{"formula": "AlB₂N₂P", "sg": "No. 38", "xc": "PBE0", "calculated minimum direct band gap [eV]": 2.223}
{"formula": "rock-salt rubidium hydride", "xc": "mBJ", "calculated minimum direct band gap [eV]": 5.472, "measured": "band gap 4.91 eV (powder, optical transmission)"}